{"compound": "trigonal Ge4Ga4Bi4Se3S", "space_group": "P3m1", "method": "r2SCAN+D3(BJ)", "volume per atom [Å3/atom]": 27.7}
{"compound": "monoclinic Pt5Ta", "space_group": "C2/m", "system": "(100)-oriented surface, d_slab = 12.6 Å", "method": "mBEEF", "electron work function [eV]": 5.31}
{"compound": "Ca2Nb3O8", "space_group": "C2/m", "method": "r2SCAN meta-GGA", "lattice parameter a [Å]": 11.70, "unit-cell parameter b [Å]": 6.125, "cell parameter along the c axis [Å]": 5.189}
{"compound": "orthorhombic GaAg3Ba4", "space_group": "Pmm2", "system": "neutral barium vacancy (V(Ba)) (next to 3 Ag and 4 Ga), 32 atoms per supercell, pure elements as reference", "method": "HSE06 hybrid DFT", "remark": "doubtful: it includes the strain energy of another functional's geometry", "E_f [eV]": 1.65}
{"compound": "V8Ir", "space_group": "I4/mmm", "system": "(100) surface, 17.8 Å film", "method": "r2SCAN meta-GGA", "mean nearest-neighbor separation [Å]": 2.518, "slab thickness between the outermost nuclei [Å]": 16.41, "minimum interatomic distance [Å]": 2.368}
{"compound": "tetragonal Fe2La2GeSi", "space_group": "P4mm", "method": "DFT (PBEsol)", "DOS near EF (about ±0.4 eV) [states/eV per atom]": 0.921}
{"compound": "orthorhombic RhNb", "space_group": "Pmma", "system": "substitutional cadmium on the rhodium site (Cd(Rh)) (site 2 of 2), 16.7% Cd doping", "method": "r2SCAN meta-GGA", "DOS near EF (about ±0.4 eV) [states/eV per atom]": 0.756}
{"compound": "trigonal Zr4CSb2As", "space_group": "P-3m1", "method": "DFT (PBEsol)", "DOS near EF (about ±0.2 eV) [states/eV per atom]": 0.550, "Hill shear modulus [GPa]": 48.38, "Hill-averaged Young's modulus [GPa]": 129.3, "elastic stiffness coefficient c11 [GPa]": 154.3, "elastic stiffness coefficient c12 [GPa]": 112.0, "elastic stiffness coefficient c13 [GPa]": 114.8}
{"compound": "triclinic W2La2O9", "system": "substitutional tantalum on the tungsten site (Ta(W)) (5-fold site), sublattice concentration 1/4", "method": "HSE12s", "remark": "doubtful", "calculated width of the largest electronic gap close to EF [eV]": 2.768}
{"compound": "orthorhombic Ga8As3Sb5", "space_group": "Amm2", "system": "neutral gallium vacancy (V(Ga)) (site 2 of 6), 32-atom host supercell", "method": "r2SCAN meta-GGA", "mean radial shift ⟨Δr⟩ of the defect's first neighbours (negative if inward) [Å]": -0.240, "maximum atomic displacement in the host lattice [Å]": 0.318}
{"compound": "orthorhombic ZnPtSc", "space_group": "Cmcm", "system": "neutral platinum self-interstitial (Pt(i)), 36-atom host supercell", "method": "vdW-DF2", "DOS near EF (about ±0.4 eV) [states/eV per atom]": 0.499}
{"compound": "tetragonal Au4Pd4Ba3", "space_group": "I-42m", "system": "neutral palladium vacancy (V(Pd)), 33-atom host supercell", "method": "v2-sregTM", "remark": "doubtful: the average over energy may be far from the value at the Fermi level itself, and can even change the other way", "DOS near EF (about ±0.4 eV) [states/eV per atom]": 0.237}
{"compound": "trigonal SnHf2SSe5", "space_group": "P3m1", "system": "substitutional aluminum on the tin site (Al(Sn)), sublattice concentration 1/4", "method": "DFT-LDA", "remark": "doubtful: it includes the strain energy of another functional's geometry", "energy of substitution [eV]": -0.73}
{"compound": "orthorhombic Au2PdMg8", "space_group": "Immm", "system": "(001)-oriented surface, d_slab = 6.2 Å", "method": "DFT (PBEsol)", "γ_surf [J/m2]": 0.97}
{"compound": "nordenskiöldine (CaB2SnO6)", "system": "neutral boron vacancy (V(B)), 40-atom host supercell", "method": "r2SCAN0", "remark": "doubtful", "calculated width of the largest electronic gap close to EF [eV]": 3.969}
{"compound": "orthorhombic Al2Cu5V", "space_group": "Pmmm", "system": "neutral aluminum-on-copper antisite defect (Al(Cu)) (next to 4 Al, 2 Cu and 2 V), 32 atoms per supercell, pure elements as reference", "method": "HSE06 hybrid DFT", "remark": "doubtful: it includes the strain energy of another functional's geometry", "E_f [eV]": 0.30}
{"compound": "monoclinic Cd2LiAg2Au4", "space_group": "Cm", "method": "r2SCAN meta-GGA", "formation energy per atom [eV/atom]": -0.23}
{"compound": "orthorhombic GaIn4Te5", "space_group": "Immm", "system": "(010)-oriented surface, d_slab = 9.2 Å", "method": "HSE12s", "electron work function [eV]": 4.60}
{"compound": "triclinic Cd3Pb3S5Se", "space_group": "P1", "system": "neutral selenium self-interstitial (Se(i)), 24-atom host supercell", "method": "AK13", "calculated width of the largest electronic gap close to EF [eV]": 1.826, "calculated energy of the lowest unoccupied state relative to the highest occupied state [eV]": 1.826}
{"compound": "tetragonal WS3 (tungsten trisulphide)", "space_group": "P4/nmm", "method": "DFT (PBEsol)", "formation energy per atom [eV/atom]": -0.07}
{"compound": "monoclinic Zr8N2O3", "space_group": "C2/m", "system": "(110)-oriented surface, d_slab = 16.4 Å", "method": "r2SCAN meta-GGA", "γ_surf [J/m2]": 2.07}
{"compound": "tetragonal RuO2 (ruthenium(IV) oxide)", "space_group": "P42/mnm", "system": "(110)-oriented surface, d_slab = 9.5 Å", "method": "HSEsol", "remark": "doubtful: it includes the strain energy of another functional's geometry", "γ_surf [J/m2]": 1.79}
{"compound": "orthorhombic Hg4CdSeTe4", "space_group": "Imm2", "method": "Stillinger-Weber (force field)", "Hill shear modulus [GPa]": 16.12, "Hill-averaged Young's modulus [GPa]": 43.09, "Hill-averaged Poisson ratio": 0.337, "polycrystalline longitudinal elastic wave velocity vl [km s⁻¹]": 2.924, "shear sound speed (polycrystalline) [km s⁻¹]": 1.450, "Debye temperature from elastic constants [K]": 151.7}
{"compound": "orthorhombic Y2LaMg5", "space_group": "Fmmm", "method": "r2SCAN meta-GGA", "volume per atom [Å3/atom]": 27.1}
{"compound": "Nb2Ni", "space_group": "I4/mcm", "system": "Mo substituting for Nb, 1 in 16", "method": "DFT (PBEsol)", "energy of substitution [eV]": 0.31}
{"compound": "orthorhombic Cu2CaO3", "space_group": "Pmmn", "system": "(100)-oriented surface, d_slab = 6.1 Å", "method": "SG4", "DOS near EF (about ±0.2 eV) [states/eV per atom]": 0.737}
{"compound": "tetragonal GaAu3Mg4", "space_group": "P4/mmm", "system": "(110)-oriented surface, d_slab = 9.3 Å", "method": "r2SCAN meta-GGA", "remark": "doubtful", "DOS near EF (about ±0.2 eV) [states/eV per atom]": 0.296}
{"compound": "orthorhombic Sn2PdLa", "space_group": "Cmcm", "system": "(001)-oriented surface, d_slab = 4.6 Å", "method": "r2SCAN+SOC", "electron work function [eV]": 4.25}
{"compound": "Heusler GaCu2Sc", "space_group": "Fm-3m", "system": "substitutional hafnium on the scandium site (Hf(Sc)), sublattice concentration 1/8", "method": "MACE-MPA-0 (machine-learned potential)", "energy of substitution [eV]": 0.31}
{"compound": "TiRh4Zn2Al", "space_group": "P4/mmm", "system": "neutral Al-on-Rh antisite, 32-atom cell, from the pure elements", "method": "PET-OMat-S (machine-learned potential)", "E_f [eV]": 1.24}
{"compound": "zinc-blende magnesium telluride", "system": "substitutional gallium on the magnesium site (Ga(Mg)), sublattice concentration 1/16", "method": "HISS", "calculated width of the largest electronic gap close to EF [eV]": 1.999, "calculated energy of the lowest unoccupied state relative to the highest occupied state [eV]": 0.593, "net magnetic moment of the simulation cell (spin only) [Bohr magnetons]": 1, "maximum local spin moment [Bohr magnetons]": 0.242, "measured": "undoped MgTe (F-43m): band gap 3.6 eV"}
{"compound": "rhombohedral GdCsS2", "space_group": "R-3m", "system": "substitutional barium on the cesium site (Ba(Cs)), sublattice concentration 1/7", "method": "DFT (PBEsol)", "remark": "doubtful", "net magnetic moment of the simulation cell (spin only) [Bohr magnetons]": 49.22, "maximum local spin moment [Bohr magnetons]": 6.929}